Simulation summary

hybrid DFT (HSE06) gives orthorhombic CuRbSe3Zr in Cmcm a computed energy gap of 1.00 eV. Experiment gives it a band gap of 0.95 eV (diffuse reflectance). DFT (r2SCAN) gives rhombohedral N5Ti4Y in R-3m a bulk modulus B0 of 263 GPa. DFT (r2SCAN) gives orthorhombic Ca3SSe2 in Immm a bulk modulus B0 of 55 GPa. r2SCAN+rVV10 gives monoclinic BiF20Sb3 in C2 a net magnetization of 0.00 Bohr magnetons per atom.